At the HSE06@PBE level, the (010) surface of Nb2O5 (space group Pmmn) (19.3 Å film) shows a calculated smallest direct gap of 3.839 eV. When bulk Nb2O5 (orthorhombic T-phase, Pbam) is measured, the band gap is 3.42 eV (powder, UV-vis spectroscopy).
At the DFT-PBEsol level, a neutral As vacancy (site 1 of 3) in In2Ga4PAs5 (space group Pmm2) (24-atom cell) shows a mean outward shift of the defect site's first shell of neighbours of -0.191 Å and a largest shift of a host atom of 0.950 Å.
At the PBE0@PBE level, the (11-20) surface of α-LiAlO2 (space group R-3m) (5.6 Å film) shows an ionization potential of 7.64 eV.
At the DFT-PBE level, the neutral N vacancy (next to 6 Zr) in ordered Hf₀.₅Zr₀.₅N (space group P3̄m1) (36-atom cell) shows a density of states within about 0.4 eV of the Fermi level of 0.319 states/eV per atom.
According to DFT-PBE, Ti₆CN₅ (space group C2/m) has a lattice constant a of 5.221 Å, a lattice constant b of 9.039 Å, a lattice constant c of 5.220 Å, a density of 5.281 g/cm³, a mean distance to the nearest neighbour of 2.110 Å and a β of the conventional cell of 109.5 °.
At the DFT-PBEsol level, the (112̄0) face of ordered Sr₀.₂₅Ca₀.₇₅O (space group R3̄m) (3.4 Å film) shows an ionization potential of 3.67 eV.
According to DFT-r2SCAN, Cu on the Si site (site 1 of 5) in ordered CoNiSi₃.₅Ge₀.₅ (space group Fmm2) (1 in 14) has a density of states within about 0.4 eV of the Fermi level of 0.279 states/eV per atom.
At the DFT-PBEsol level, the (112̄0) face of ordered GaP₀.₂As₀.₄Sb₀.₄ (space group R3m) (8.2 Å film) shows an ionization potential of 4.82 eV.
At the DFT-PBEsol level, the (11-20) surface of MgZn3O4 (space group P3m1) (8.1 Å film) shows an ionization potential of 5.87 eV.
According to HSEsol, a sheet of Janus SnSSe (space group P3m1) (3 layers) (remark: doubtful) has an ionization potential of 6.24 eV.
At the DFT-r2SCAN level, a (110) surface slab of Fe-Rh compound FeRh (about 8 Å thick, with Ti for the outermost Fe) shows a work function of 4.61 eV.
At the PBE0@PBE level, the (112̄0) face of strontium magnesium nitride SrMg₂N₂ (space group P3̄m1) (7.3 Å film) shows an electron affinity of 2.21 eV.
According to DFT (LDA), a neutral N interstitial in Li-Mg-Ga compound LiMg₂Ga (space group Fm3̄m) (32-atom cell) has a density of states within about 0.4 eV of the Fermi level of 0.227 states/eV per atom.
According to DFT-PBE, the lead cadmium zinc selenide Pb₃CdZnSe₅ (space group Cm) has a lattice constant a of 14.04 Å, a lattice constant b of 4.110 Å, a lattice constant c of 10.54 Å, a density of 7.248 g/cm³, a mean distance to the nearest neighbour of 2.776 Å and a β of the conventional cell of 115.9 °.
According to DFT (LDA), an isolated sheet of Janus PtSSe (space group P3m1) (3 layers) (remark: doubtful) has an electron affinity of 5.66 eV.
According to DFT-r2SCAN, the neutral Br vacancy in ordered Li₃OCl₀.₅Br₀.₅ (space group P4/mmm) (40-atom cell) has a calculated widest gap near the Fermi level of 2.442 eV and a calculated gap between filled and empty levels of 0.737 eV.
According to HSE06+D3(BJ), the neutral Te vacancy in potassium tin telluride K₄SnTe₄ (space group P4̄3m) (36-atom cell) has a calculated widest gap near the Fermi level of 1.138 eV and a calculated gap between filled and empty levels of 1.138 eV.
According to DFT-r2SCAN, cubic perovskite SrTiO₃ has a volume of 11.9 Å³ per atom. In the lab, it shows a volume of 11.91 Å³/atom (diffraction).
At the rVV10 level, the calcium carbide CaC₂ (space group I4/mmm) shows a calculated smallest direct gap of 2.364 eV.
At the DFT-PBEsol level, Na (space group R3̄m) shows a density of states within about 0.4 eV of the Fermi level of 0.472 states/eV per atom, a Drude plasma energy (mean over directions) of 6.042 eV, a Drude plasma energy (in the basal plane) of 6.043 eV, a Drude plasma energy (along c) of 6.039 eV, a resistivity times mean free path, ρλ (mean over directions) of 13.94 10⁻¹⁶ Ω m² and a resistivity times mean free path, ρλ (in the basal plane) of 13.94 10⁻¹⁶ Ω m². In experiments on Na (Im-3m), the plasma energy is 5.7 eV (by fitting optical data) and the plasma energy is 5.91 eV (from optical plasma edge, core polarisation neglected). In experiments on Na (bcc, Im-3m), the plasma energy is 5.71 eV (optical).
According to optB86b-vdW, the (101̄0) face of zirconium nitride ZrN (space group P6₃/mmc) (10.9 Å film) has a work function of 3.65 eV. Experimentally, ZrN (Fm-3m) has a work function of 3.9 eV.
At the DFT-PBE level, the (0001) face of W-Sn compound WSn₂ (space group P6₂22) (10.0 Å film) shows a work function of 4.20 eV.
At the DFT-PBE level, the neutral Si vacancy (site 4 of 5) in ordered Si₀.₅Ge₀.₅ (space group Imm2) (30-atom cell) shows a calculated gap between filled and empty levels of 0.000 eV.
At the DFT (LDA) level, In substituting for Hf in Hf2TiSe6 (space group C2/m) (16.7% In) shows a density of states within about 0.4 eV of the Fermi level of 0.256 states/eV per atom.